Computed values

Formula & Space group & System & Method & Cell volume per atom [Å³ per atom] & observed \\
\hline
YN & P63/mmc & - & r2SCAN+SOC & 17.1 & YN (Fm-3m): volume 14.50 Å³/atom (diffraction) \\
Zn2AsBr & R3m & +2.25% uniaxial strain along [11-20] & r2SCAN & 25.8 & - \\
zinc-blende Si$_{0.5}$Ge$_{0.5}$ & - & - & SevenNet-0 (machine-learned potential) & 21.9 & - \\
In$_2$AlSb$_3$ & P3m1, No. 156 & uniaxial strain ε = +1% along [11$\bar{2}$0] & PET-MAD-S 1.6 (machine-learned potential) & 33.2 & - \\
Ge$_7$C & P3m1, No. 156 & - & GFN1-xTB (tight binding) & 21.5 & - \\
WMoS4 & Pm & - & optB88-vdW & 18.4 & - \\
PtPd$_2$NiSi$_4$ & Pm, No. 6 & uniaxial strain ε = +0.75% along [010] & PBE & 14.5 & - \\
Ga$_3$Al$_3$P$_4$As$_2$ & Pmm2, No. 25 & uniaxial strain ε = +1% along [010] & SevenNet-l3i5 (machine-learned potential) & 21.8 & - \\
Hg5SSe2Te2 & R3m & - & optB88-vdW & 32.7 & - \\
PbZnSSe & P3m1 & +1.5% uniaxial strain along [0001] & rev-vdW-DF2 & 24.8 & - \\
HgZn2S3 & P63mc & - & PBE+D3 & 21.1 & - \\
IrAgCd$_4$Al$_2$ & R3m, No. 160 & - & PET-OMat-S (machine-learned potential) & 20.5 & - \\
ZrSi & Cmmm & - & MACE-MPA-0 (machine-learned potential) & 18.2 & ZrSi (Cmcm): volume 17.49 Å³/atom (diffraction) \\
RuCoNiSi6 & I4mm & at 6 GPa & PET-OMat-S (machine-learned potential) & 13.3 & - \\
TaWS$_2$Se$_2$ & P3m1, No. 156 & uniaxial strain ε = +1.5% along [11$\bar{2}$0] & PBE+D3(BJ) & 19.5 & - \\
NaCuO & I4/mmm, No. 139 & - & PBEsol+U & 14.9 & volume 15.27 Å³/atom (diffraction) \\
Ga$_2$InN$_3$ & P$\bar{3}$m1, No. 164 & - & PET-OMat-S (machine-learned potential) & 10.9 & - \\
ordered Mg$_{0.5}$Zn$_{0.5}$O & R3m, No. 160 & +1.2% biaxial strain parallel to (0001) & r2SCAN & 12.0 & - \\
tetragonal Mo$_2$N & - & +3% biaxial strain parallel to (001) & PBEsol & 12.1 & unstrained Mo2N (I41/amd): volume 11.76 Å³/atom (diffraction) \\
Ga$_5$AlP$_6$ & Cm, No. 8 & - & GFN1-xTB (tight binding) & 22.3 & - \\
FeNiSi$_2$O$_6$ & R$\bar{3}$, No. 148 & - & MACE-MPA-0 (machine-learned potential) & 11.1 & - \\
Cd2Hg2ZnTe5 & R3m & +1.5% biaxial strain in the (0001) plane & PBEsol & 34.5 & - \\
Fe$_2$CoNi & Pmmm, No. 47 & +2% biaxial strain parallel to (001) & LDA & 10.3 & - \\
PdAg$_3$Cu$_2$Sn$_2$ & Pm, No. 6 & -1% biaxial strain parallel to (100) & PBEsol & 16.2 & - \\
vacancy-ordered double perovskite Rb$_2$SnBr$_6$ & Fm$\bar{3}$m, No. 225 & - & LDA & 29.9 & - \\
In6N2As3Sb & P3m1 & - & LAK & 26.1 & - \\
cubic PbZrO$_3$ & Pm$\bar{3}$m, No. 221 & - & r2SCAN & 14.3 & PbZrO3 (Pbam): volume 14.25 Å³/atom (300 K, diffraction) \\
Mg$_2$SnZnO$_4$ & I4mm, No. 107 & at 2 GPa & PET-OMat-S+D3(BJ) (machine-learned potential) & 11.4 & - \\
Ti$_2$HfCN$_2$ & I4mm, No. 107 & -2.4% biaxial strain parallel to (001) & PET-MAD-S 1.6 (machine-learned potential) & 10.2 & - \\
ordered Sn$_{0.25}$Ge$_{0.375}$Si$_{0.375}$ & Pm, No. 6 & +2.4% biaxial strain parallel to (001) & PBE & 26.3 & - \\
TiTaSi$_2$ & P$\bar{6}$m2, No. 187 & uniaxial strain ε = +2.4% along [001] & PBEsol & 15.2 & - \\
ordered FeGa$_{1.5}$Al$_{1.5}$ & P2/m, No. 10 & - & PET-OMat-S (machine-learned potential) & 15.9 & - \\